Computed values

formula & space group & case & functional & remark & result & measured \\
\hline
α-copper metavanadate & P-1 & (100) facet, d_slab = 10.0 Å & vdW-DF-C09 & doubtful & net moment 0.04 μB per atom & - \\
GeSiCSn & P3m1 & Siᵢ (q = 0) center, 32-atom simulation cell, with respect to the elemental phases & r²SCAN & doubtful & defect formation energy 4.66 eV & - \\
CoNiB2 & Amm2 & C substituting for B (next to 2 B), 25% C & GGA-PBE & doubtful: the average over energy may be far from the value at the Fermi level itself, and can even change the other way & density of states within about 0.4 eV of the Fermi level 0.478 states/eV per atom & - \\
CSi3 & P-4m2 & neutral Si-on-C antisite, 32-atom cell & GGA-PBE & - & density of states within about 0.4 eV of the Fermi level 0.104 states/eV per atom & - \\
TiPS₃ & R-3 & freestanding sheet, thickness 1 layer & optB86b-vdW & doubtful & density of states at the Fermi level 0.613 states/eV per atom; spin polarisation near the Fermi level 27.40 %; largest spin moment on one atom 0.587 μB & - \\
ordered AlAs₀.₅Sb₀.₅ & R3m & Cd_{Al} center (next to 1 As and 3 Sb), substituted fraction x = 1/14 & GGA-PBEsol & - & computed widest gap near the Fermi level 0.210 eV; computed gap between filled and empty levels 0.000 eV & - \\
SbSI (antimony sulfide iodide) & Pnma & Se_{S} center, substituted fraction x = 1/8 & HSE06@PBE & - & computed widest gap near the Fermi level 2.206 eV; computed gap between filled and empty levels 2.206 eV & undoped SbSI (Pnma): band gap 1.9 eV (powder, room-temperature diffuse reflectance) \\
zinc-blende Sn₀.₅Ge₀.₅ & - & - & r²SCAN & - & volume 28.7 Å³ per atom & - \\
ZnCdGeSiO₆ & R3 & - & SevenNet-0 (machine-learned potential) & - & bulk modulus 118 GPa & - \\
ordered Si₀.₅Ge₀.₅ & R-3m & (0001) facet, 12.9 Å film with H-terminated surfaces & GGA-PBE & - & distance between the film's outermost nuclei other than H 10.37 Å; shortest distance between two atoms other than H 2.360 Å & - \\
ZnS & R3m & (11-20) surface, 9.6 Å film & PBEsol+D3(BJ) & - & electron affinity 3.32 eV & ZnS (phase not stated): electron affinity 4 eV \\
ZrSi2 & Fddd & - & GGA-PBE & - & lattice constant a 5.109 Å; lattice constant b 8.678 Å; lattice constant c 9.006 Å; density 4.903 g/cm³; mean distance to the nearest neighbour 2.665 Å; shortest distance between two atoms 2.638 Å & ZrSi2 (orthorhombic, Cmcm): density 4.87 g/cm³ \\
MoVS4 & P-6m2 & neutral Mo vacancy, 24-atom cell & PBE+D3(BJ) & doubtful & net spin moment of the cell 2.314 μB & - \\
Fe₂CoO₃ (iron cobalt oxide) & I4/mmm & (001) facet, d_slab = 12.6 Å & GGA-PBEsol & doubtful & density of states within about 0.2 eV of the Fermi level 0.644 states/eV per atom; spin polarisation near the Fermi level -90.99 % & - \\
RbFeMo₂O₈ (rubidium iron molybdate) & P-3m1 & (10-10) facet, d_slab = 9.7 Å & DFT-LDA & - & largest spin moment on one atom 1.216 μB & - \\
Ge₃N₄ (germanium(IV) nitride) & - & (0001)-oriented film, approx. thickness 8 Å, Sb instead of the outermost N & HSE06@PBE & - & computed smallest direct gap 1.363 eV & - \\
hexagonal sodium antimonide & - & (10-11) facet, d_slab = 8.3 Å & GGA-PBEsol & - & electron affinity 2.46 eV & Na3Sb (hexagonal, P63/mmc): electron affinity 2.5 eV (n-type photocathode) \\
HfZr2TiN4 & Pmm2 & - & DFT-LDA & doubtful: it includes the strain energy of another functional's geometry & energy of formation -2.14 eV per atom & - \\
TiSiN₂O & Cm & - & SevenNet-0+D3(BJ) (machine-learned potential) & - & volume 13.1 Å³ per atom & - \\
beta-diplatinum silicide & - & (10-10) facet, d_slab = 5.6 Å & GGA-PBEsol & - & mean distance to the nearest neighbour 2.377 Å; distance between the film's outermost nuclei 4.053 Å; shortest distance between two atoms 2.360 Å & - \\
LaCu₂Si₂ (lanthanum copper silicide) & I4/mmm & (100) facet, d_slab = 6.2 Å & rSCAN & doubtful: it includes the strain energy of another functional's geometry & surface energy 1.53 J/m² & - \\
ordered Zr₀.₂Ti₀.₈N & R-3m & - & GGA-PBE & doubtful: it includes the strain energy of another functional's geometry & energy of formation -1.75 eV per atom & - \\
FeCoB₂ (iron cobalt boride) & Amm2 & (010) facet, d_slab = 8.6 Å & GGA-PBE & - & net moment 0.39 μB per atom & - \\
NaAgSe (sodium silver selenide) & P4/nmm & Ag_{Na} (q = 0) center, 24-atom simulation cell, with respect to the elemental phases & GGA-PBEsol & doubtful: it includes the strain energy of another functional's geometry & defect formation energy 1.80 eV & - \\
ordered Ga₀.₅Al₀.₅As & Pmn2₁ & (100) facet, d_slab = 8.1 Å & DFT-LDA & - & ionization potential 5.51 eV & - \\
TiGeO4 & Cmmm & (010) surface, 9.8 Å film & GGA-PBE & - & electron affinity 6.72 eV & - \\
Fe₂AlB₂ MAB phase & - & - & GGA-PBEsol & doubtful: the average over energy may be far from the value at the Fermi level itself, and can even change the other way & density of states within about 0.4 eV of the Fermi level 0.464 states/eV per atom & - \\
InAl₂As₃ (indium aluminum arsenide) & Imm2 & (010) facet, d_slab = 6.2 Å & GGA-PBE & - & mean distance to the nearest neighbour 2.503 Å; distance between the film's outermost nuclei 4.815 Å; shortest distance between two atoms 2.466 Å & - \\
B2 iron rhodium & - & - & r²SCAN & - & net moment 2.18 μB per atom & saturation moment per atom 1.85 μB (CsCl-type, polycrystal, 52.0 at.% Rh; high-temperature ferromagnetic phase, extrapolated to 0 K, magnetization) \\
ReMoS₂Se₂ & C2/m & Sb_{Se} center (next to 1 Mo and 2 Re), with 25% antimony & PBE+D3(BJ) & - & lattice constant a 25.88 Å; lattice constant b 3.190 Å; lattice constant c 5.558 Å; mean distance from the doped site to its 3 nearest neighbours 2.745 Å; change in volume per atom 2.898 % & - \\
ordered YAl₂.₅In₀.₅ & I4/mmm & - & r²SCAN & - & bulk modulus 77 GPa & - \\
BaSiN₂ & Cmce & - & HSE06@PBE & - & computed band gap 4.11 eV & band gap 4.1 eV (powder, diffuse reflectance) \\